Computed values

1. PdNiGe2 [Pmc21], -1.5% uniaxial strain along [010]: PBEsol maximum distance from Ge to its first-shell neighbors 2.884 Å, mean lateral strain ε_lat 0.571 %
2. tetragonal HfZrNi6B [P4mm]: SevenNet-0 (machine-learned potential) mean atomic volume 12.5 A^3/atom
3. fcc Fe: PBE (remark: not the ground state) near-Fermi-level density of states (DOS, window half-width ≈ 0.2 eV) 1.484 states/eV per atom, average Fermi velocity 3.757 10⁵ m/s, electron spin polarization in an energy window around EF 12.65 %, G_Hill 140.6 GPa, Hill-averaged Young's modulus 346.2 GPa, elastic tensor component C11 340.8 GPa [observed: Young's modulus = 120 GPa (austenite (fcc), 1185 K, dynamic technique), C11 = 154 GPa (fcc, 1428 K); Fe (Im-3m): shear modulus = 82 GPa (polycrystal, electrolytic)]
4. orthorhombic V2NbTa2C5 [Imm2]: r²SCAN density 9.874 g/cm3, mean nearest-neighbour distance 2.140 Å, lattice constant a 3.090 Å, unit-cell edge length b 4.381 Å, c-axis lattice parameter 15.32 Å, mean distance between the vanadium site and the 6 closest atoms 2.147 Å
5. Sr2MgReO6 [Fm-3m]: PBE density 6.351 g/cm3, mean nearest-neighbour distance 2.115 Å, lattice constant a 7.957 Å, mean distance between the rhenium site and the 6 closest atoms 1.924 Å
6. trigonal Cd5ZnSe6 [P-3m1]: PBE calculated Eg 0.00 eV
7. LiCoPO4 [I-4]: PET-OMat-S (machine-learned potential) (remark: doubtful: it includes the strain energy of another functional's geometry) relative energy E_rel (reference: Pnma structure) -35.58 meV atom⁻¹
8. MgCd2ZnS4 [P3m1], on the lattice of MgCd2ZnSe4: PBEsol (remark: doubtful) εs 11.3
9. MgHgSe2 [P3m1]: PBE elastic tensor component C33 70.77 GPa, elastic tensor component C44 12.12 GPa, isotropic Poisson ratio (VRH) 0.352, aggregate compressional wave velocity VP 3.370 km s⁻¹, vt (polycrystal) 1.611 km s⁻¹, θD from elastic constants 175.9 K
10. tetragonal TlAsGe2N4 [I-4], under an applied pressure of 8 GPa: PBEsol lattice constant a 5.336 Å, c-axis lattice parameter 7.064 Å, density 7.934 g/cm3, mean nearest-neighbour distance 1.988 Å, minimum first-shell distance around N 1.865 Å, maximum distance from N to its first-shell neighbors 1.896 Å
11. wurtzite AlN [P63mc], +0.5% uniaxial strain along [1-100]: PET-OMAD-S (machine-learned potential) ΔE vs. the undeformed cell 0.248 meV atom⁻¹, longitudinal stress in uniaxial tension (+) or compression (−) 1.541 GPa
12. cubic HfOSe [F-43m]: MACE-MPA-0 (machine-learned potential) (remark: without LO-TO splitting) highest Γ-point phonon frequency 258 cm-1
13. orthorhombic Cd4HgS5 [Imm2]: PBEsol B0 61 GPa
14. Na2Ba3Sr3 [R3m]: AM05 formation energy 0.04 eV/atom
15. wurtzite InAs: HSE06 calculated direct gap Eg,dir 0.245 eV [observed: InAs (wurtzite, P63mc): band gap = 0.44 eV (nanostructure, 300 K, polarized photocurrent spectroscopy)]
16. cubic MgCa2TeO6 [Fm-3m]: r²SCAN average electron effective mass 0.41 m₀